First-principles data

According to PBE+U, monoclinic EuZrC4 (C2/m) has a density of states at the Fermi energy of 0.264 states/eV per atom, a near-E_F spin polarization of 11.78 % and a highest spin moment of any atom of 6.571 μB.
At the vdW-DF-cx level, WC-type hafnium nitride shows a density of states at the Fermi energy of 0.856 states/eV per atom and a relative energy vs. the P63/mmc polymorph of 372.6 meV/atom.
At the r2SCAN level, Sr2TiRuO6 (I4/m) shows a density of states at the Fermi energy of 0.210 states/eV per atom, a near-E_F spin polarization of -100 % and a highest spin moment of any atom of 1.123 μB.
According to PBE, NaScBi2Sb2 (Pm) (remark: doubtful) has a density of states at the Fermi energy of 0.512 states/eV per atom.
At the WC level, trigonal Pb2GeSn (P3m1) (at 4 GPa) (remark: doubtful) shows a density of states at the Fermi energy of 0.234 states/eV per atom and a mean Fermi speed of 4.863 10⁵ m/s.
According to AM05, tetragonal Hf5CN4 (I4/m) has a density of states at the Fermi energy of 0.238 states/eV per atom.
Experimentally, MnTe (P63/mmc) has an ordered moment of 4.35 μB (single crystal, for Mn, single-crystal neutron diffraction at 90 K). According to MS2, alpha-manganese telluride (remark: not the ground state) has a density of states at the Fermi energy of 0.514 states/eV per atom, a mean Fermi speed of 4.968 10⁵ m/s, a near-E_F spin polarization of 15.22 % and a highest spin moment of any atom of 4.045 μB.
According to SCAN, cubic Sn4Ge3C (P-43m) has a density of states at the Fermi energy of 0.093 states/eV per atom.
At the r2SCAN level, trigonal HfSeTe (P3m1) (at 2 GPa) shows a density of states at the Fermi energy of 0.176 states/eV per atom and a mean Fermi speed of 3.952 10⁵ m/s.
According to vdW-DF-C09, tetragonal TaCuAl2 (I-4m2) has a density of states at the Fermi energy of 0.711 states/eV per atom and a mean Fermi speed of 3.642 10⁵ m/s.
At the PBEsol level, Ta2MoHg (Fm-3m) (at 8 GPa) (remark: doubtful) shows a density of states at the Fermi energy of 0.259 states/eV per atom and a mean Fermi speed of 2.451 10⁵ m/s.
According to MS2, omega-phase titanium has a density of states at the Fermi energy of 0.605 states/eV per atom.
At the PBE level, tetragonal Mg2BiNbN4 (I-4m2) shows a density of states at the Fermi energy of 0.145 states/eV per atom.
At the PBE level, anti-CdI2-type silver subfluoride shows a density of states at the Fermi energy of 0.127 states/eV per atom, a G_VRH of 17.30 GPa, a Hill-averaged Young's modulus of 48.41 GPa, an elastic constant C11 of 92.68 GPa, an elastic constant C12 of 56.96 GPa and an elastic constant C13 of 70.31 GPa.
At the r2SCAN level, tetragonal MgCoNi2C (P4/mmm) (+4.5% shear strain between [100] and [001]) shows a density of states at the Fermi energy of 0.667 states/eV per atom, an energy relative to the unstrained structure of 5.622 meV/atom and a σ_shear of 3.595 GPa.
At the RPBE level, orthorhombic Nb3CrN4 (Imm2) shows a density of states at the Fermi energy of 0.371 states/eV per atom.